DFT results

At the DFT (r2SCAN) level, ordered Ba0.75Sr0.25PtTe [C2/m, monoclinic] shows a density of 8.673 g/cm³, a mean distance to the nearest neighbour of 2.951 Å, a lattice constant a of 19.98 Å, a lattice constant b of 4.656 Å, a lattice constant c of 8.053 Å and a β of the conventional cell of 113.8 °. According to DFT-PBEsol, the (010) surface of KTlCu2Cl4 [I222] (18.4 Å film) has an ionization potential of 5.79 eV. According to DFT-PBEsol, the (11-20) face of cesium yttrium thallium selenide CsY2TlSe4 [P-6m2, hexagonal] (8.3 Å thick film) has an electron affinity of 2.49 eV. At the DFT-PBEsol level, a tetragonal Ba122(101) slab (7.5 Å thick film) shows a work function of 3.18 eV. Measurements on BaFe2As2 (122-type iron arsenide, I4/mmm) find a work function of 1.8 eV ((001) face, photoemission spectroscopy).